Computed values

DFT-LDA run on BaZnCdO3 (Imm2) (remark: doubtful: it includes the strain energy of another functional's geometry) finished: alloy formation enthalpy from the Immm parent compounds BaZn2O3 and BaCd2O3 = 24.29 meV atom⁻¹
rigid-ion Morse (force field) run on h-MgO (P63/mmc), +0.75% biaxial strain in the (11-20) plane finished: elastic strain energy = 0.558 meV atom⁻¹, average in-plane normal stress (+ tensile, − compressive) = 1.058 GPa
DFT (PBEsol) run on CuAu-ordered CuInS2 finished: GH = 26.32 GPa, Young's modulus E in the Hill approximation = 70.82 GPa, structural energy difference relative to the I-42d form = 1.82 meV atom⁻¹, polycrystalline Poisson's ratio ν (Hill average) = 0.345, longitudinal sound velocity vl (polycrystalline) = 4.796 km/s, polycrystalline shear wave velocity = 2.332 km/s
revTPSS run on Hf2MnRu (Fm-3m) finished: DOS within ~0.2 eV of EF = 0.778 states/eV per atom, mean Fermi velocity ⟨vF⟩ = 3.933 10⁵ m/s, spin polarization around the Fermi energy = -44.63 %, maximum local spin moment = 0.413 μB
DFT (r2SCAN) run on NiAu2CuSn2 (Immm), +1.5% uniaxial strain along [001] (remark: without LO-TO splitting) finished: highest Γ-point phonon frequency = 183 1/cm
DFT-LDA run on Sn3Si2Ge (Cm) (remark: doubtful: it includes the strain energy of another functional's geometry) finished: alloy formation enthalpy from the Imm2 parent compounds SnGe and SnSi = 12.29 meV atom⁻¹
DFT (r2SCAN) run on NbMoSe3Te (P3m1), -1% biaxial strain in the (0001) plane finished: DOS within ~0.2 eV of EF = 0.510 states/eV per atom
DFT (PBEsol) run on CoNiGeSi3 (R3m), +1.6% uniaxial strain along [0001] (remark: without LO-TO splitting) finished: highest Γ-point phonon frequency = 360 1/cm
SevenNet-0 (machine-learned potential) run on SrZrP2O8 (P-3m1) finished: volume = 14.7 A^3/atom
hybrid DFT (HSE06) run on Cs2TeBr4I2 (I4/mmm) finished: computed direct band gap = 2.666 eV, orientationally averaged effective hole mass (harmonic average) = 1.129 m0, GH = 4.36 GPa, Young's modulus E in the Hill approximation = 11.07 GPa, polycrystalline Poisson's ratio ν (Hill average) = 0.269, longitudinal sound velocity vl (polycrystalline) = 1.810 km/s
DFT (r2SCAN) run on KTl2InBr4 (P2/m) finished: minimum distance from Br to its nearest neighbors = 3.291 Å, longest center-to-vertex distance in the Br coordination polyhedron = 3.360 Å
PET-OMat-S (machine-learned potential) run on Sr3PCl3 (Pm-3m) finished: ΔEf = -2.16 eV/atom
SevenNet-l3i5+D3(BJ) (machine-learned potential) run on SrZnC2O6 (R-3), +0.75% biaxial strain in the (10-10) plane finished: volume = 11.9 A^3/atom
hybrid DFT (HSE06) run on cooperite (PtS), at 9 GPa finished: volume = 17.5 A^3/atom; vs experimental value: PtS (P42/mmc) at ambient pressure: volume = 18.36 Å³/atom (diffraction)
MGGAC run on In3NbS4 (I-43m) (remark: doubtful) finished: electron effective mass m* = 1.10 m0
r²SCAN+SOC run on Sc2HfN3 (Immm) finished: DOS within ~0.2 eV of EF = 0.175 states/eV per atom
DFT (PBEsol) run on Rb3Ag3Sb2 (R-3m) finished: bulk elastic modulus = 20 GPa
hybrid DFT (HSE06) run on AgIn2Sn2 (Fmm2) finished: volume = 24.8 A^3/atom
DFT (PBEsol) run on Mg2HgZnTe4 (Pmm2), +1.6% biaxial strain in the (100) plane finished: volume = 32.8 A^3/atom
DFT (r2SCAN) run on cubic AlP finished: volume = 20.5 A^3/atom
SevenNet-l3i5 (machine-learned potential) run on HfZr2C3 (P3m1), +1.6% biaxial strain in the (0001) plane, other dimensions held (remark: without LO-TO splitting) finished: highest Γ-point phonon frequency = 561 1/cm
hybrid DFT (HSE06) run on KLiCdO2 (C2/m) finished: computed electronic band gap = 2.62 eV
r²SCAN+SOC run on BAl2PAs2 (Immm) finished: DOS within ~0.2 eV of EF = 0.356 states/eV per atom
DFT (PBEsol) run on Rb3WO3F3 (R3), +1.5% shear strain between [1-100] and [11-20] finished: static relative permittivity = 7.8
mBJ run on B8 BaO finished: computed direct band gap = 3.878 eV; vs experimental value: BaO (NaCl type, Fm-3m): smallest direct gap = 3.98 eV (single crystal, 2 K, direct gap at X point)
SevenNet-0 (machine-learned potential) run on Sc6Sn2O (Fm-3m) finished: ΔEf = -1.12 eV/atom
rev-vdW-DF2 run on IrRh2Al4 (Cmmm) finished: volume = 14.9 A^3/atom
DFT (r2SCAN) run on TaHfInC (P-6m2) finished: ΔEf = -0.67 eV/atom
DFT (PBEsol) run on LiTaRuSi (F-43m) finished: volume = 13.4 A^3/atom
DFT-LDA run on PbSiGe2 (C2/m) finished: lowest zone-center optical phonon frequency (negative if imaginary) = 36.32 1/cm
hybrid DFT (HSE06) run on WCu3 (Pm-3m) finished: net magnetic moment μ = 0.51 μ_B/atom
PET-OMAD-S (machine-learned potential) run on InGa2B2As5 (R3m) finished: lowest zone-center optical phonon frequency (negative if imaginary) = 41.06 1/cm